HSEsol predicts that wurtsalt ZnZrN₂ (-1.5% biaxial strain in the (0001) plane) has a calculated band gap of 3.00 eV.
optB86b-vdW gives C1 N1 Zr4 (#65) (+2% biaxial strain in the (010) plane, other dimensions held) a calculated band gap of 0.00 eV.
r²SCAN+SOC gives Au3Cu (P4/mmm) a calculated band gap of 0.00 eV. Measurements on Au3Cu (ordered L1_2, Pm-3m) find a band gap of 0 eV (metallic, no gap).
HSE06 gives ZrTiPt2Si2 (P-4m2) (-1.6% biaxial strain in the (100) plane) a calculated band gap of 1.66 eV.
LDA predicts that nickel disulphide (NiS₂) (#164) (on the lattice of NiSe2) has a calculated band gap of 0.00 eV. In experiments on unstrained NiS2 (vaesite, Pa-3), the band gap is 0.27 eV (300 K, approximate value).
HSEsol gives ordered Sc₀.₇₅Al₀.₂₅N (#139) (-0.5% biaxial strain in the (001) plane) a calculated band gap of 1.31 eV.
PBEsol gives Ta2NbWC3 (R3m) a calculated band gap of 0.00 eV.
HSE06 predicts that Cl3 Cs2 F1 H2 (#42) (+2.4% uniaxial strain along [100], other dimensions held) has a calculated band gap of 6.04 eV.
HISS predicts that Ta2PtGa3 (R-3m) has a calculated band gap of 0.00 eV.
HSE06 gives O6 S1 Te1 (#148) a calculated band gap of 3.04 eV.
M08-SO predicts that Br4 Ra1 Sr1 (#166) (+3% biaxial strain in the (0001) plane) has a calculated band gap of 6.28 eV.
rev-vdW-DF2 gives HfNbV2C4 (Pmm2) a calculated band gap of 0.00 eV.
BEEF-vdW gives Ba1 Ga1 Pd1 Zn2 (#44) (at 2 GPa) a calculated band gap of 0.00 eV.
LMBJ predicts that Al3PSb2 (I-4m2) (at 3 GPa) has a calculated band gap of 1.41 eV.
HSE12s gives ordered In₀.₅Al₀.₅P₀.₇₅As₀.₂₅ (#115) a calculated band gap of 1.89 eV.
HSE06 gives Ga1 O1 P1 S3 (#1) (+2.4% uniaxial strain along [001]) a calculated band gap of 4.19 eV.
r²SCAN+D3(BJ)-ATM gives ordered HfS₁.₅Se₀.₅ (#6) (-0.75% biaxial strain in the (100) plane) a calculated band gap of 1.04 eV.
HSE06 gives SrIr2O6 (P-31m) a calculated band gap of 0.00 eV.
GAM gives Au1 Cu3 Sc1 Sn1 (#160) (remark: doubtful: it relaxed to a cell whose proportions differ from the given one's by over 8%) a calculated band gap of 0.00 eV.
HSE06 predicts that ordered CdS₀.₅Te₀.₅ (#156) has a calculated band gap of 0.89 eV.
evGW0@PBEsol gives Al1 N3 Sc2 (#164) (-0.5% biaxial strain in the (0001) plane) a calculated band gap of 1.58 eV.
HSE06 predicts that rock-salt zirconium(III) nitride (#225) has a calculated band gap of 0.00 eV. When ZrN (Fm-3m) is measured, the band gap is 0 eV (NaCl type, a metal, no gap).
HSE06 predicts that ordered Sc₀.₂₅In₀.₅Al₀.₂₅N (#38) (at 12 GPa) has a calculated band gap of 2.64 eV.
r2SCAN gives Cu1 Hf1 Sc1 (#129) a calculated band gap of 0.00 eV.
HSE06 predicts that Al2 La6 O1 (#225) (+0.75% uniaxial strain along [110]) has a calculated band gap of 0.00 eV.
r2SCAN gives Pb1 Sn1 Te3 Tl2 (#8) a calculated band gap of 0.75 eV.
HSE06 predicts that As2 Sr1 Zn2 (#139) has a calculated band gap of 0.68 eV.
HSE06 gives C2 Sc3 Se2 Y1 (#156) (on the lattice of YSc3C2S2) a calculated band gap of 0.00 eV.
HSE06 predicts that Ni1 Pd4 (#139) (+1% uniaxial strain along [110]) has a calculated band gap of 0.00 eV.
r2SCAN gives Ag2 S2 Sr1 (#141) (+2% uniaxial strain along [110], other dimensions held) a calculated band gap of 2.48 eV.
HSE06 gives chalcopyrite zinc silicon diphosphide (#122) (-1% biaxial strain in the (100) plane) a calculated band gap of 1.91 eV. In the lab, ZnSiP2 (chalcopyrite, I-42d) shows a band gap of 2.1 eV (earlier experiments on single crystals).
PBEsol gives K2 Se2 Zn1 (#71) a calculated band gap of 0.56 eV. Experimentally, K2 Se2 Zn1 (Ibam) has a band gap of 3.4 eV (powder, diffuse reflectance).